In the lab, BaGaGeH (P3m1) shows a = 4.334, c = 5.189 Å (diffraction).
Q: What does PBE give for BaGaGeH in P3m1?
A: The mass density is 5.312 g/cm^3, the unit cell dimension a is 4.383 angstrom, the unit cell dimension c is 5.275 angstrom and the mean distance d_avg of the 3 nearest atoms from the Ba site is 2.595 angstrom.

Q: What does revTPSS give for YCrO3 in Pnma (+1% biaxial strain in the (100) plane) (remark: not the ground state; doubtful)?
A: The me* is 1.89 m_0.

Task: estimate the r2SCAN result for K2PbClF6 in Fm-3m.
Answer: average volume per atom 21.3 A^3/atom

Q: What does PBEsol give for Hf3Ge2 in P4/mbm ((110) biaxial strain, ε = -2%)?
A: The average volume per atom is 17.9 A^3/atom.

Q: What does HSE06@PBE give for an isolated sheet of SnO (ε_biax = -1.6% in plane)?
A: The calculated E_gap is 3.22 eV.

Task: estimate the PET-OMat-S (machine-learned potential) result for tetragonal SiS2 ((001) biaxial strain, ε = -1.5%).
Answer: lowest zone-center optical phonon frequency (negative if imaginary) 110.1 cm^-1

Task: estimate the AM05 result for Ta3Nb3Ga2 in Pmm2 (-3% uniaxial strain along [100]).
Answer: electronic DOS in a window of about ±0.2 eV centered on the Fermi energy 1.198 states/eV per atom

Task: estimate the LDA result for an isolated sheet of ZrSnTe4 (uniaxial strain of +0.8% parallel to the shortest primitive vector).
Answer: electronic DOS in a window of about ±0.2 eV centered on the Fermi energy 0.334 states/eV per atom, strain-induced change in total energy 0.311 meV per atom and uniaxial stress (tension positive) 0.346 N/m

Q: What does PBEsol give for SiCO4 in P2 (-3.6% equibiaxial strain in (010), other strain components zero)?
A: The mean in-plane stress σ∥ (positive = tensile) is -12.47 GPa.

Q: What does rVV10 give for GeBi3SbS7 in P3m1?
A: The heat of formation is -0.44 eV per atom.

Task: estimate the PBE result for MnCoB2 in Pmn21.
Answer: electronic DOS in a window of about ±0.2 eV centered on the Fermi energy 0.506 states/eV per atom, spin polarisation in the vicinity of the Fermi level -46.10 % and largest atomic spin magnetic moment 1.776 μ_B

Q: What does r2SCAN give for HfTaC2 in R-3m?
A: The electronic DOS in a window of about ±0.2 eV centered on the Fermi energy is 0.263 states/eV per atom and the avg. Fermi velocity vF is 7.998 10⁵ m/s.

Q: What does PET-OMat-S (machine-learned potential) give for CdZn2Te3 in Cm (Cm ordering, 50% unlike pairs)?
A: The heat of formation is -0.46 eV per atom.

Q: What does r2SCAN give for ordered Hg0.25Cd0.75S in Pm (P = 4.5 GPa)?
A: The hole conductivity effective mass (directional harmonic mean) is 0.330 m_0.

Task: estimate the PBE result for FePt2Ni in P-6m2.
Answer: calculated E_gap 0.00 eV

Task: estimate the PET-OMat-S (machine-learned potential) result for LiMg6MnO8 in P4/mmm ((100) biaxial strain, ε = -1%).
Answer: average volume per atom 9.5 A^3/atom

In the lab, unstrained SiO2 (quartz, P3121) shows a static permittivity of 4.5 (approximate).
Task: estimate the PBEsol result for alpha-quartz SiO2 (uniaxial [0001] strain of +0.75%).
Answer: static εr 4.6

Q: What does PBE give for HfZrSe4 in Pc (+1% biaxial strain in the (010) plane)?
A: The first-shell Zr bond distance (max.) is 2.874 angstrom and the strain perpendicular to the (010) plane is -0.643 %.

Task: estimate the LDA result for B20 CoGe.
Answer: average volume per atom 11.6 A^3/atom

Experimentally, Sn (I41/amd) has a shear modulus of 17.2 GPa. Experimentally, Sn (tetragonal, I41/amd) has a Young's modulus of 49.9 GPa and a Poisson's ratio of 0.33 (298 K).
Q: What does MACE-MPA-0 (machine-learned potential) give for Sn in Pm-3m?
A: The Hill shear modulus is 16.17 GPa, the E_VRH is 43.36 GPa, the elastic modulus C11 is 110.2 GPa, the elastic modulus C12 is 12.88 GPa, the elastic modulus C44 is 6.02 GPa and the VRH Poisson's ratio is 0.341.

In the lab, HfO2 (phase not stated) at ambient pressure shows a static permittivity of 25 (bulk value).
Q: What does PBE give for cotunnite HfO2 in Pnma (at 4.5 GPa)?
A: The static εr is 26.1.

Task: estimate the PBEsol result for MgAg6Cl8 in Fm-3m.
Answer: unit cell dimension a 10.85 angstrom, mass density 4.969 g/cm^3 and ⟨dNN⟩ 2.622 angstrom

Task: estimate the PBE+D3(BJ) result for chair graphane (CH) (strained +4.5% in shear between [11-20] and [1-100]) (remark: without LO-TO splitting).
Answer: top zone-centre optical mode 2914 cm^-1

Task: estimate the PBEsol result for Ru3Cu4Al3 in Pm (P = 2.5 GPa).
Answer: average volume per atom 12.6 A^3/atom